{"compound": "Y₂PTe", "space_group": "P6₃/mmc, No. 194", "system": "Sc at the Y position, sublattice concentration 1/16", "method": "GGA-PBEsol", "cell parameter a [angstrom]": 4.041, "c lattice constant [angstrom]": 13.99, "average bond length at the dopant site (6 nearest neighbors) [angstrom]": 2.861, "ΔV_atom/V_atom [%]": -0.930}
{"compound": "MgLaCuAs₂", "space_group": "P3m1, No. 156", "method": "WC", "theoretical bandgap [eV]": 0.46}
{"compound": "Si5C3", "space_group": "P3m1", "system": "neutral Si vacancy (site 3 of 5), 32-atom cell", "method": "GFN1-xTB (tight binding)", "density of states N(E) averaged over approximately EF ± 0.4 eV [states/eV per atom]": 0.146}
{"compound": "TiTaIr₂", "space_group": "P4/mmm, No. 123", "method": "r2SCAN meta-GGA", "density of states N(E) averaged over approximately EF ± 0.4 eV [states/eV per atom]": 0.520}
{"compound": "Ga₇P₃As₃Sb", "space_group": "Cm, No. 8", "system": "neutral vacant Ga site (site 6 of 7), 42-site supercell", "method": "GGA-PBEsol", "remark": "doubtful: it relaxed to a cell whose proportions differ from the given one's by over 8%", "total spin moment per cell [μ_B]": 0.242, "largest local magnetic moment (spin contribution) [μ_B]": 0.043}
{"compound": "InAl7N8", "space_group": "Pm", "system": "neutral N vacancy (site 5 of 8), 32-atom cell, from the pure elements", "method": "GGA-PBEsol", "formation enthalpy [eV]": 5.47}
{"compound": "Hg₃Se₂Te", "space_group": "Cc, No. 9", "method": "PET-OMAD-S+D3(BJ) (machine-learned potential)", "remark": "without LO-TO splitting", "ω_max(Γ) [cm^-1]": 185}
{"compound": "Ba₄SO₃", "space_group": "P-43m, No. 215", "method": "GGA-PBEsol", "G_VRH [GPa]": 5.44, "aggregate Young's modulus Y (VRH) [GPa]": 15.71, "largest normal-mode wavenumber at the simulation cell's Brillouin-zone center [cm^-1]": 350.9, "mixing energy relative to BaO and BaS in the F-43m structure [meV/atom]": 44.58, "Poisson's ratio νH in the Hill approximation": 0.444, "longitudinal sound velocity vl (polycrystalline) [km/s]": 3.453}
{"compound": "zirconium germanate", "space_group": "I4₁/a, No. 88", "system": "Ni at the Zr position, sublattice concentration 1/4", "method": "CAM-B3LYP", "theoretical occupied-unoccupied gap [eV]": 4.809}
{"compound": "La₂AgCu₃As₄", "space_group": "P-4m2, No. 115", "system": "neutral vacant La site, 30-site supercell", "method": "r2SCAN meta-GGA", "average outward breathing displacement of the defect's nearest neighbours [angstrom]": -0.058, "largest host-atom relaxation distance [angstrom]": 0.323}
{"compound": "Mg8Bi", "space_group": "I4/mmm", "system": "(101) surface, 12.1 Å film", "method": "r2SCAN meta-GGA", "avg. NN distance rNN [angstrom]": 3.106, "slab thickness between the outermost nuclei [angstrom]": 10.54, "smallest interatomic separation [angstrom]": 3.050}
{"compound": "Ti₂InN", "space_group": "P6₃/mmc, No. 194", "system": "Pt at the Ti position, sublattice concentration 1/16", "method": "r2SCAN meta-GGA", "cell parameter a [angstrom]": 3.085, "c lattice constant [angstrom]": 14.07, "average bond length at the dopant site (3 nearest neighbors) [angstrom]": 2.641, "ΔV_atom/V_atom [%]": 1.314}
{"compound": "La2Y3", "space_group": "R-3m", "system": "(10-11) surface, 9.3 Å film", "method": "HSE06 hybrid DFT", "theoretical bandgap [eV]": 0.00}
{"compound": "RbCdGeAs2", "space_group": "P-1", "method": "HSE06 hybrid DFT", "theoretical largest spacing between adjacent energy levels near the Fermi level [eV]": 1.327, "theoretical occupied-unoccupied gap [eV]": 1.327}
{"compound": "Pb₅SnTe₆", "space_group": "C2/m, No. 12", "system": "(010)-oriented surface, thickness t = 6.8 Å", "method": "WC", "remark": "doubtful: it includes the strain energy of another functional's geometry", "surface energy γ [J/m²]": 0.55}
{"compound": "YRuZn4", "space_group": "F-43m", "method": "r2SCAN meta-GGA", "density of states N(E) averaged over approximately EF ± 0.4 eV [states/eV per atom]": 0.522}
{"compound": "hafnium pentatelluride", "space_group": "Cm, No. 8", "system": "nanosheet, 3 monolayers", "method": "r²SCAN+D3(BJ)", "theoretical bandgap [eV]": 0.30, "lab value": "bulk HfTe5 (Cmcm): band gap = 0.01 eV (single crystal, 15 K, ARPES)"}
{"compound": "MgZn2O3", "space_group": "P-3m1", "system": "neutral Zn-on-Mg antisite, 48-atom cell", "method": "r2SCAN meta-GGA", "average outward breathing displacement of the defect's nearest neighbours [angstrom]": 0.023, "largest host-atom relaxation distance [angstrom]": 0.026}
{"compound": "ordered W₀.₈Mo₀.₂", "space_group": "I4/m, No. 87", "system": "(100)-oriented surface, thickness t = 10.6 Å", "method": "r²SCAN+rVV10", "workfunction [eV]": 4.35}
{"compound": "VNi₂Ga", "space_group": "P4/mmm, No. 123", "system": "(110)-oriented surface, thickness t = 3.7 Å", "method": "GGA-PBEsol", "theoretical bandgap [eV]": 0.00}
{"compound": "Hf4VN4", "space_group": "I4/m", "method": "BEEF-vdW", "density of states N(E) averaged over approximately EF ± 0.2 eV [states/eV per atom]": 0.382}
{"compound": "double perovskite LiLa₂SbO₆", "system": "neutral vacant La site, 40-atom cell, chemical potentials of the pure elements", "method": "GGA-PBEsol", "formation enthalpy [eV]": 13.26}
{"compound": "Zr2RuZn", "space_group": "P4/mmm", "system": "(110) surface, 6.9 Å film", "method": "r2SCAN meta-GGA", "surface energy γ [J/m²]": 1.80}
{"compound": "KScS₂", "space_group": "R-3m, No. 166", "system": "Cl at the S position, sublattice concentration 1/14", "method": "MACE-MPA-0 (machine-learned potential)", "energy of substitution [eV]": -0.58}
{"compound": "RbUCuS3", "space_group": "Cmcm", "method": "BEEF-vdW", "density of states N(E) averaged over approximately EF ± 0.4 eV [states/eV per atom]": 0.641, "spin polarization near EF [%]": 99.62, "largest local magnetic moment (spin contribution) [μ_B]": 2.054}
{"compound": "hexagonal-diamond Ge", "space_group": "P63/mmc", "system": "N substituting for Ge, 1 in 48", "method": "GGA-PBEsol", "theoretical occupied-unoccupied gap [eV]": 0.000}
{"compound": "AgNiS₂", "space_group": "P6₃/mmc, No. 194", "system": "(11-20)-oriented surface, thickness t = 8.3 Å", "method": "GGA-PBEsol", "surface energy γ [J/m²]": 0.58}
{"compound": "hexagonal TbH₃O₃", "system": "(0001)-oriented surface, thickness t = 7.0 Å", "method": "GGA-PBEsol", "slab thickness between the outermost nuclei [angstrom]": 6.759, "smallest interatomic separation [angstrom]": 0.971}
{"compound": "NpS", "space_group": "Fm-3m", "system": "neutral S interstitial, 32-atom cell", "method": "HSE06 hybrid DFT", "total spin moment per cell [μ_B]": 63.65, "largest local magnetic moment (spin contribution) [μ_B]": 3.482}
{"compound": "HfNi₂Si₂", "space_group": "I4/mmm, No. 139", "system": "Mg at the Hf position, sublattice concentration 1/5", "method": "r2SCAN meta-GGA", "energy of substitution [eV]": 2.15}
{"compound": "FrAg3S2", "space_group": "P-3m1", "method": "r2SCAN meta-GGA", "formation energy from the elements [eV atom⁻¹]": -0.53}
{"compound": "Ca₂VO₃", "space_group": "Immm, No. 71", "system": "neutral vacant vanadium site, 36-site supercell", "method": "DD-RSH-CAM", "theoretical occupied-unoccupied gap [eV]": 0.181, "total spin moment per cell [μ_B]": 1, "largest local magnetic moment (spin contribution) [μ_B]": 2.466}